First-principles data

Compound; Space group; Case; Method; Remark; Result; experiment
In3Hg2Na3Te8; P-4; -; SCAN+rVV10; doubtful: it includes the strain energy of another functional's geometry; formation energy from the elements -0.5 eV/atom; -
Ca4PbTe5; I4/mmm; +3.6% shear strain between [100] and [001]; DFT (r2SCAN); -; "strain energy per atom 2.447 meV atom⁻¹; shear stress τ 0.659 GPa"; -
Ti5Pd; P4/mmm; -; DFT-PBEsol; -; "unit-cell edge length a 2.896 Å; lattice parameter c 11.56 Å; density 5.921 g/cm³; average nearest-neighbour interatomic distance 2.790 Å"; -
2H-gallium monophosphide; -; ε_biax = +2.4% in the (10-10) plane; PET-OMAD-S (machine-learned potential); -; cell volume per atom 21 Å^3/atom; unstrained GaP (F-43m): volume = 20.24 Å³/atom (diffraction)
Mg2SiGeSe6; R3; -; DFT (r2SCAN); -; conduction-band effective mass 0.36 m₀; -
Ag4NiRh; Pmmm; using the RhPdAg4 cell parameters; PBEsol+SOC; -; "DOS near E_F (about ±0.2 eV) 0.868 states/eV per atom; maximum spin magnetic moment on a single atom 0.479 μB; highest atom-resolved orbital moment m_L in absolute value 0.085 μB"; -
CuNi2Nb; P4/mmm; -; hybrid DFT (HSE06); -; theoretical band-gap energy 0.0 eV; -
AlGaCdSSe3; P1; ε_biax = +1% in the (001) plane; DFT-PBEsol; -; minimum optical phonon frequency ω_min at the Γ point (imaginary modes negative) 64.22 cm^-1; -
InZr7; Fm-3m; -; MS-B86bl; -; formation energy from the elements -0.1 eV/atom; -
LuTiSbO6; P312; -; vdW-DF2; -; B_0 143 GPa; -
LiKCsP; R3m; -; r2SCAN+rVV10; doubtful: it relaxed to a cell whose proportions differ from the given one's by over 8%; theoretical band-gap energy 0.4 eV; -
InAl2PAs2; Immm; -; DFT (r2SCAN); without LO-TO splitting; highest phonon wavenumber at q = 0 (without LO–TO splitting) 280 cm^-1; -
WCd2MgO6; R3; using the MgZn2WO6 cell parameters; GW (G0W0 from HSE06); -; theoretical band-gap energy 4.5 eV; -
AlAg4; Immm; under an applied pressure of 15 GPa; DFT-PBEsol; without LO-TO splitting; highest phonon wavenumber at q = 0 (without LO–TO splitting) 277 cm^-1; -
SnGaAgS4; I-4; -; DFT (r2SCAN); -; cell volume per atom 24 Å^3/atom; -
NiPtRu2; P4mm; -; hybrid DFT (HSE06); -; theoretical band-gap energy 0.0 eV; -